| crystal | symmetry | system | functional | mean atomic volume [Å³ per atom] | experiment |
|---|---|---|---|---|---|
| TaVO5 | Pmn21 | +3% biaxial strain in the (100) plane | PBE | 14 | unstrained TaVO5 (Pnma): volume 16.19 Å³/atom (diffraction) |
| FeNiSi4 | P4/mmm | - | r2SCAN | 13 | - |
| Ba3Sc2S6 | I4/mmm | - | PBE | 28 | - |
| Ag5PdSn2 | Pmm2 | - | PET-OMAD-S (machine-learned potential) | 18 | - |
| V4GeSn3 | P2/m | - | PET-OMat-S (machine-learned potential) | 20 | - |
| Zn2SSe | P3m1 | - | PBEsol | 21 | - |
| willemite-II Si3N4 | - | under biaxial strain of +3% in the (001) plane | r²SCAN+rVV10 | 10 | unstrained Si3N4 (P63/m): volume 10.39 Å³/atom (200 K, diffraction) |
| Li6SiTe | Pmmm | - | PET-MAD-S 1.6 (machine-learned potential) | 25 | - |
| Zn2GaAl3O8 | Cm | - | PBE | 10 | - |
| TaNiGa2 | I4/mmm | - | PBEsol | 15 | - |
| IrCo2Ni | P4/mmm | P = 16 GPa | PBE | 11 | - |
| Hf3NbN4 | C2/m | under biaxial strain of -1.2% in the (010) plane | PET-OMat-S (machine-learned potential) | 11 | - |
| gray As | - | - | PBEsol | 21 | volume 21.52 Å³/atom (299 K, diffraction) |
| Cu4In3GaO8 | P-3m1 | under biaxial strain of +0.75% in the (0001) plane | PBEsol | 13 | - |
| HfZr2TiO8 | P-4m2 | - | SevenNet-l3i5 (machine-learned potential) | 11 | - |
| Mn6RuPdN2 | P4/mmm | - | SevenNet-l3i5 (machine-learned potential) | 12 | - |